{"compound": "Ru2B3", "space_group": "P63/mmc, #194", "method": "PBEsol", "V/N [Å3/atom]": 9.2, "experiment": "volume = 9.36 Å³/atom (diffraction)"}
{"compound": "Mo3Ru3AgAl", "space_group": "Pmm2, #25", "method": "r2SCAN", "V/N [Å3/atom]": 14.9}
{"compound": "AgCu2AsSe4", "space_group": "I-42m, #121", "method": "SevenNet-l3i5 (machine-learned potential)", "V/N [Å3/atom]": 23.5}
{"compound": "Sr3Sb2P", "space_group": "P-62m, #189", "method": "PBEsol", "V/N [Å3/atom]": 33.1}
{"compound": "Sr4Al5La", "space_group": "P4/mmm, #123", "method": "r2SCAN", "V/N [Å3/atom]": 30.2}
{"compound": "VPd2Au", "space_group": "P4/mmm", "method": "HSE06", "V/N [Å3/atom]": 15.0}
{"compound": "L12 NpGa3", "method": "r2SCAN", "V/N [Å3/atom]": 19.0}
{"compound": "TiNi2Al", "space_group": "P4/mmm, #123", "method": "r2SCAN", "V/N [Å3/atom]": 12.7}
{"compound": "ordered CuIn0.5Al0.5O2", "space_group": "P2/m, #10", "system": "P = 3 GPa", "method": "LDA", "V/N [Å3/atom]": 11.3}
{"compound": "ordered SnZnSe0.5Te1.5", "space_group": "P3m1, #156", "method": "r2SCAN", "V/N [Å3/atom]": 34.9}
{"compound": "CaLa2CoO6", "space_group": "R-3, #148", "method": "GAM", "V/N [Å3/atom]": 13.5}
{"compound": "cadmium metaborate (CdB2O4)", "space_group": "I4/m, #87", "system": "-2.4% uniaxial strain parallel to [001]", "method": "r2SCAN", "V/N [Å3/atom]": 10.0}
{"compound": "ordered Cd0.25Hg0.75S", "space_group": "R3m, #160", "method": "PBEsol", "V/N [Å3/atom]": 25.3}
{"compound": "Ba3SrTa2O9", "space_group": "P63/m, #176", "method": "PBEsol", "V/N [Å3/atom]": 16.3, "experiment": "volume = 16.35 Å³/atom (diffraction)"}
{"compound": "Ta2TiSiC4", "space_group": "P3m1, #156", "method": "OFR2", "V/N [Å3/atom]": 12.9}
{"compound": "LaScCu2Ni2", "space_group": "P-3m1, #164", "method": "r2SCAN", "V/N [Å3/atom]": 17.4}